{"compound": "Au3Mg2Zn", "space_group": "P-3m1", "method": "DFT-PBEsol", "incompressibility [GPa]": 106}
{"compound": "ordered Sn0.5Ge0.5O", "system": "two-dimensional crystal", "method": "DFT-HSE06", "calculated Eg [eV]": 3.49}
{"compound": "MoNiP2", "space_group": "P63/mmc, no. 194", "system": "neutral Ni antisite on the Mo site, 32-site supercell", "method": "DFT-PBE", "near-Fermi-level density of states (DOS, window half-width ≈ 0.4 eV) [states/eV per atom]": 0.387}
{"compound": "tetragonal WSi2", "method": "optB86b-vdW", "near-Fermi-level density of states (DOS, window half-width ≈ 0.4 eV) [states/eV per atom]": 0.138}
{"compound": "Mn3Cd2O8", "space_group": "P63mc, no. 186", "system": "F-for-O substitution (next to 3 Mn), 1 out of 16", "method": "DFT-HSE06", "calculated widest gap in the density of states around EF [eV]": 2.130, "calculated E_gap (HOMO-LUMO) [eV]": 2.130, "net spin magnetic moment per cell [μB]": 19, "maximum local spin moment [μB]": 3.774}
{"compound": "Cu3Au-type Pt3Mn (111) surface", "system": "6.7 Å thick film", "method": "DFT-PBEsol", "vacuum work function [eV]": 5.39}
{"compound": "Nb2TaC3 (001) surface", "space_group": "Immm, no. 71", "system": "19.0 Å thick film", "method": "vdW-DF-cx", "vacuum work function [eV]": 4.04}
{"compound": "In2CS", "space_group": "R3m", "system": "(11-20) surface, 5.8 Å film", "method": "DFT (LDA)", "remark": "doubtful: it includes the strain energy of another functional's geometry", "surface energy γ [J m-2]": 1.07}
{"compound": "Ti3SrBa2O9", "space_group": "P4mm, no. 99", "system": "neutral Ti vacancy defect (site 1 of 3), supercell size: 30 atoms, reference: pure elements", "method": "SevenNet-0 (machine-learned potential)", "defect formation energy [eV]": 14.01}
{"compound": "SnSSe", "space_group": "C2/m, no. 12", "system": "two-dimensional crystal, 1 monolayer", "method": "DFT-HSE06", "calculated Eg [eV]": 1.53, "measured": "SnSSe (alloy, P-3m1): band gap 1.59 eV (nanostructure, diffuse reflectance)"}
{"compound": "SnGe2Si3N8", "space_group": "C2, no. 5", "method": "DFT-PBE", "calculated widest gap in the density of states around EF [eV]": 2.102, "calculated E_gap (HOMO-LUMO) [eV]": 2.102}
{"compound": "vacancy-ordered double perovskite Rb2TeCl6 (111) surface", "space_group": "Fm-3m, no. 225", "system": "6.1 Å thick film", "method": "DFT-r2SCAN", "average nearest-neighbor distance ⟨dNN⟩ [Å]": 2.743, "film thickness (nucleus to nucleus) [Å]": 2.919, "minimum nearest-neighbour distance [Å]": 2.552}
{"compound": "BiIn (11-20) surface", "space_group": "P63/mmc, no. 194", "system": "4.3 Å thick film", "method": "DFT-r2SCAN", "vacuum work function [eV]": 4.69}
{"compound": "ordered Ga0.5Al0.5As", "space_group": "P1, no. 1", "system": "In-for-Ga substitution (site 2 of 2), 1 out of 8", "method": "HSE06@PBE", "calculated widest gap in the density of states around EF [eV]": 1.878, "calculated E_gap (HOMO-LUMO) [eV]": 1.878}
{"compound": "EuRh2As2", "space_group": "I4/mmm", "method": "DFT-PBEsol", "magnetic moment per atom [μ_B/atom]": 1.40}
{"compound": "wurtzite SiC (10-10) surface", "system": "H-terminated 5.4 Å slab", "method": "DFT-PBE", "distance between the slab's top and bottom atomic planes, not counting H [Å]": 3.522, "d_min (non-H atoms only) [Å]": 1.881}
{"compound": "Al5Ni3", "space_group": "C2/m, no. 12", "system": "Fe-for-Ni substitution (site 2 of 2), 16.7% Fe-doped", "method": "DFT-PBEsol", "near-Fermi-level density of states (DOS, window half-width ≈ 0.4 eV) [states/eV per atom]": 0.507, "spin polarisation near the Fermi level [%]": -18.30, "net spin magnetic moment per cell [μB]": 1.547, "maximum local spin moment [μB]": 1.471}
{"compound": "MoTiN", "space_group": "P3m1, no. 156", "method": "DFT-PBEsol", "formation enthalpy [eV per atom]": -1.00}
{"compound": "L10 PtPd", "method": "DFT-r2SCAN", "remark": "doubtful", "near-Fermi-level density of states (DOS, window half-width ≈ 0.4 eV) [states/eV per atom]": 1.461, "alloy formation energy referenced to the Fm-3m phases of platinum and palladium [meV atom⁻¹]": -43.11}
{"compound": "NaBi3", "space_group": "P63/mmc", "system": "neutral Bi-on-Na antisite, 24-atom cell", "method": "DFT-PBEsol", "near-Fermi-level density of states (DOS, window half-width ≈ 0.4 eV) [states/eV per atom]": 0.502}
{"compound": "W", "system": "(001) film, about 14 Å thick, with Nb for the outermost W", "method": "DFT-PBE", "near-Fermi-level density of states (DOS, window half-width ≈ 0.2 eV) [states/eV per atom]": 0.906}
{"compound": "WNa3N3", "space_group": "Cc, no. 9", "system": "Ca-for-Na substitution (site 4 of 6), 1 out of 12", "method": "optB88-vdW", "remark": "doubtful: it includes the strain energy of another functional's geometry", "substitution energy [eV]": -1.04}
{"compound": "ordered W0.5Mo0.5Se2", "space_group": "C2/m, no. 12", "system": "two-dimensional crystal, 2-layer", "method": "CHGNet 0.3.0+D3(BJ) (machine-learned potential)", "energy of cleavage [J m-2]": 0.54}
{"compound": "InGaSSe", "space_group": "R3m", "method": "r²SCAN+rVV10", "effective mass of electrons [m_0]": 0.15}